Simulation summary

| crystal | space group | method | volume [Å³/atom] | measured |
|---|---|---|---|---|
| gray Se | - | rev-vdW-DF2 | 25.2 | volume 27.26 Å³/atom (diffraction) |
| NbMo2 | P4/mmm, #123 | GGA-PBEsol | 16.0 | - |
| Au2ZnSb | R3m, #160 | GGA-PBEsol | 20.2 | - |
| Ti2AlN | R3m, #160 | MACE-MPA-0 (machine-learned potential) | 13.2 | - |